hybrid DFT (HSE06) run on NaLi5Mo2Te3Se4 (space group P312) finished: calculated min. direct gap = 0.67 eV
hybrid DFT (HSE06) run on GeSe (space group P63mc) finished: calculated min. direct gap = 2.33 eV [observed: GeSe (orthorhombic layered, Pnma): smallest direct gap 1.21 eV (300 K, photoreflectance)]
hybrid DFT (HSE06) run on Pb2ZnSi2O7 (space group Fddd) finished: calculated min. direct gap = 4.56 eV
hybrid DFT (HSE06) run on KYZrO4 (space group Pmmn) finished: calculated min. direct gap = 5.91 eV
hybrid DFT (HSE06) run on α-PbO2-type stannic oxide (space group Pbcn) finished: calculated min. direct gap = 3.22 eV, calculated band gap with SOC = 3.22 eV, crystal density = 7.07 g/cm^3, decomposition energy ΔEd (compound minus competing phases) = 19 meV atom⁻¹ [observed: SnO2 (Pbcn): band gap 3.74 eV (film, optical transmission); SnO2 (tetragonal, P42/mnm): density 6950 kg/m³ (293 K)]
r²SCAN+rVV10 run on lanthanum monoxide (space group P-3m1) finished: calculated min. direct gap = 0.41 eV
hybrid DFT (HSE06) run on OsTe2 (space group Pnnm) finished: calculated min. direct gap = 1.61 eV, calculated band gap with SOC = 1.07 eV
hybrid DFT (HSE06) run on AuAlS2 (space group Pna21) finished: calculated min. direct gap = 3.74 eV, crystal density = 5.23 g/cm^3, decomposition energy ΔEd (compound minus competing phases) = 98 meV atom⁻¹
hybrid DFT (HSE06) run on TiO2 (space group Pbcn) finished: calculated min. direct gap = 3.50 eV [observed: TiO2 (anatase, I41/amd): smallest direct gap 3.5 eV]
hybrid DFT (HSE06) run on chalcopyrite Ga0.5Al0.5N finished: calculated min. direct gap = 4.22 eV, calculated band gap with SOC = 4.22 eV
DFT (r2SCAN) run on half-Heusler ZrRuTe finished: calculated min. direct gap = 1.46 eV
hybrid DFT (HSE06) run on SrLaSnSbO7 (space group Imma) finished: calculated min. direct gap = 2.92 eV
r²SCANh run on TaNbO5 (space group Pnma) finished: calculated min. direct gap = 3.82 eV, calculated band gap with SOC = 3.80 eV, crystal density = 4.73 g/cm^3, decomposition energy ΔEd (compound minus competing phases) = 91 meV atom⁻¹
hybrid DFT (HSE06) run on Pm3BiO6 (space group Ia-3) (remark: 4f levels left out) finished: calculated min. direct gap = 3.52 eV, calculated band gap with SOC = 3.30 eV
hybrid DFT (HSE06) run on Ag14Sb12O37 (space group R3) finished: calculated min. direct gap = 1.22 eV
hybrid DFT (HSE06) run on AlGeO2(AsO4) (space group P1) finished: calculated min. direct gap = 5.50 eV, calculated band gap with SOC = 5.36 eV
hybrid DFT (HSE06) run on orthorhombic ZnGeN2 (space group Pna21) finished: calculated min. direct gap = 3.21 eV, calculated band gap with SOC = 3.21 eV [observed: band gap 3.3 eV (approximate value)]
hybrid DFT (HSE06) run on CaPbS2 (space group R-3m) finished: calculated min. direct gap = 2.40 eV
hybrid DFT (HSE06) run on Ca2Al2S5 (space group C2/c) finished: calculated min. direct gap = 4.44 eV, crystal density = 2.37 g/cm^3, decomposition energy ΔEd (compound minus competing phases) = 76 meV atom⁻¹
hybrid DFT (HSE06) run on Li2H4TeO6 (space group C2/c) finished: calculated min. direct gap = 5.15 eV
hybrid DFT (HSE06) run on LiIrO2 (space group R-3m) finished: calculated min. direct gap = 3.55 eV, calculated band gap with SOC = 3.31 eV
hybrid DFT (HSE06) run on Rb2Ge2S5 (space group C2/c) finished: calculated min. direct gap = 3.58 eV
hybrid DFT (HSE06) run on CaRu2O6 (space group P-31m) finished: calculated min. direct gap = 2.52 eV
hybrid DFT (HSE06) run on Sn(PO4)F (space group P4/n) finished: calculated min. direct gap = 5.51 eV
hybrid DFT (HSE06) run on spinel manganese thiochromite (space group Fd-3m) finished: calculated min. direct gap = 2.58 eV
r²SCANh run on LiCa3ErO5 (space group C2) (remark: 4f levels left out) finished: calculated min. direct gap = 5.32 eV
hybrid DFT (HSE06) run on Gd2Cr3O12 (space group Pba2) finished: calculated min. direct gap = 3.57 eV
hybrid DFT (HSE06) run on lanthanum sulfochloride (space group F-43m) finished: calculated min. direct gap = 4.57 eV, calculated band gap with SOC = 4.42 eV
hybrid DFT (HSE06) run on holmium oxide telluride (space group I4/mmm) (remark: 4f levels left out) finished: calculated min. direct gap = 2.99 eV, calculated band gap with SOC = 1.57 eV
r²SCANh run on Cs2CuNbTe4 (space group Fddd) finished: calculated min. direct gap = 1.90 eV, calculated band gap with SOC = 1.48 eV, crystal density = 4.76 g/cm^3, decomposition energy ΔEd (compound minus competing phases) = 3 meV atom⁻¹
PBE0 run on HfAuGa (space group F-43m) finished: calculated min. direct gap = 1.92 eV, crystal density = 12.21 g/cm^3, decomposition energy ΔEd (compound minus competing phases) = 40 meV atom⁻¹
hybrid DFT (HSE06) run on La3ZnAlSeS6 (space group P63) finished: calculated min. direct gap = 3.34 eV, calculated band gap with SOC = 3.03 eV